Computed values

## GdHf2Ge2 (space group I4/mmm, tetragonal)
PET-OMat-S (machine-learned potential) results
elastic constant C44: 49.81 GPa
Poisson's ratio (Hill average): 0.324
longitudinal speed of sound in a polycrystal: 3.679 km/s
transverse speed of sound in a polycrystal: 1.877 km/s
elastic Debye temperature: 224.2 K

## ordered Zr0.5Ti0.5O2 (space group Cmmm, orthorhombic)
PBEsol results
volume: 11.5 Å³ per atom

## NaAs (space group P4/mmm, tetragonal)
PET-OMat-S (machine-learned potential) results
formation energy: -0.24 eV per atom
expt.: NaAs (P212121): formation enthalpy -96.2 kJ/mol (single crystal, 298.15 K)

## RbTlSnF6 (space group P3m1)
AM05 results
formation energy: -2.47 eV per atom

## CuAlCl4 (space group Cmmm, orthorhombic)
PBEsol results
volume: 20.5 Å³ per atom
expt.: CuAlCl4 (Pna21): volume 25.06 Å³/atom (293 K, diffraction)

## ScIn3O6 (space group Cm)
PBEsol results
hole mass (harmonic mean over directions): 2.253 m_e

## Ti5Nb2C3N4 (space group R3m, rhombohedral), under an applied pressure of 16 GPa
PBE results
volume: 9.7 Å³ per atom

## CuIO3 (space group P6_3, hexagonal)
PBEsol results
density: 5.639 g/cm³
mean distance to the nearest neighbour: 1.882 Å
lattice constant a: 5.632 Å
mean distance from the Cu site to its 6 nearest neighbours: 2.345 Å